First-principles data

TiO2(B) in C2/m | vdW-DF-cx | volume 12 Å³/atom; vs measured: TiO2 (P42/mnm): volume 10.40 Å³/atom (diffraction)
BaSrSn2N4 in I-4 | rev-vdW-DF2 | volume 18 Å³/atom